Simulation summary

Calculations on Hf4TaN4 (I4/m, No. 87) with a learned potential, at 300 K with vibrations, on a structure that the potential relaxed and DFT didn't yield a mean atomic volume at T = 300 K from a machine-learned force field with lattice vibrations of 12.55 A^3/atom. Calculations on Ni2Mn3O8 (C2/m, No. 12) with a learned potential, at 300 K with vibrations, on a structure that the potential relaxed and DFT didn't yield a mean atomic volume at T = 300 K from a machine-learned force field with lattice vibrations of 9.94 A^3/atom. Calculations on NaAlSi3O8 (P-1, No. 2) with a learned potential, at 300 K with vibrations, on a structure that the potential relaxed and DFT didn't yield a mean atomic volume at T = 300 K from a machine-learned force field with lattice vibrations of 12.77 A^3/atom. In the lab, it shows a volume of 12.77 Å³/atom (diffraction). Calculations on FeCo6 (R-3) with a learned potential, at 300 K with vibrations, on a structure that the potential relaxed and DFT didn't yield a mean atomic volume at T = 300 K from a machine-learned force field with lattice vibrations of 11.10 A^3/atom.